DFT results

K2AuCuSe2 in C2/m, -1.5% biaxial strain in the (010) plane by DFT-r2SCAN → mean atomic volume 30.7 Å3/atom
Hg2Cd3Te5 in R3m, #160 by PET-MAD-S 1.6 (machine-learned potential) → mean atomic volume 35.3 Å3/atom
Sb2SSeTe in C2/m, #12, ε_biax = -3% in the (100) plane by PBEsol+D3 → mean atomic volume 25.9 Å3/atom
HfAg5 in P4/mmm by MACE-MPA-0 (machine-learned potential) → mean atomic volume 18.7 Å3/atom
Mg2HgZnSe3S in Cm, #8, pressure: 1.5 GPa by DFT-PBEsol → mean atomic volume 24.2 Å3/atom
Zr2NiGeSi in C2/m, #12, ε_biax = +2.4% in the (001) plane by DFT-HSE06 → mean atomic volume 16.8 Å3/atom
ScFeGe in I4/mmm, #139, ferromagnetic order by DFT-PBEsol → mean atomic volume 15.7 Å3/atom
Ta10Nb3 in P-1, #2, pressure: 12 GPa by DFT-r2SCAN → mean atomic volume 17.1 Å3/atom
Ca3Cd2AsP3 in Cm, #8 by DFT (LDA) → mean atomic volume 21.4 Å3/atom
V3Co in Pm-3n, +3% uniaxial strain along [110] by DFT-HSE06 → mean atomic volume 12.2 Å3/atom
InGa2 in I4/mmm, #139 by DFT-r2SCAN (remark: doubtful: the k-mesh, or the interpolation on it, may be too coarse) → mean atomic volume 20.9 Å3/atom
B1 indium nitride, ε_biax = -1.6% in the (001) plane by SevenNet-l3i5 (machine-learned potential) → mean atomic volume 12.8 Å3/atom; vs experimental value: unstrained InN (P63mc): volume = 15.39 Å³/atom (diffraction)
SrLi2Ni in Cmcm, #63 by PET-OMat-S (machine-learned potential) → mean atomic volume 22.2 Å3/atom
RbLiGeF6 in P312, #149, ε_biax = +1% in the (11-20) plane by DFT-PBEsol → mean atomic volume 15.6 Å3/atom
Zr2Al3 in Cmcm, #63 by PET-MAD-S 1.6 (machine-learned potential) → mean atomic volume 18.7 Å3/atom
IrPb2 in C2/m, #12 by DFT-r2SCAN → mean atomic volume 23.5 Å3/atom
V2Ir in Fd-3m, #227 by DFT-r2SCAN → mean atomic volume 13.1 Å3/atom
CrPt12Zn3 in P4/mmm, -1.5% biaxial strain in the (001) plane by DFT-PBEsol → mean atomic volume 14.3 Å3/atom
In2Ga3Al3As8 in P3m1, #156, P3m1 ordering, 40% unlike pairs by DFT-PBEsol → mean atomic volume 24.1 Å3/atom
Sr4Bi3SbO14 in C2/m, #12 by DFT-r2SCAN → mean atomic volume 14.9 Å3/atom
Mg2Hg2SeTe3 in R3m, #160 by MACE-MPA-0 (machine-learned potential) → mean atomic volume 34.3 Å3/atom
Ti2ZrRuN4 in P-6m2, #187 by PET-MAD-S 1.6 (machine-learned potential) → mean atomic volume 10.4 Å3/atom
Sr4Rh3P in Pmm2, #25 by r²SCAN+rVV10 → mean atomic volume 26.5 Å3/atom
SrSO in Imm2, #44 by DFT-r2SCAN → mean atomic volume 21.1 Å3/atom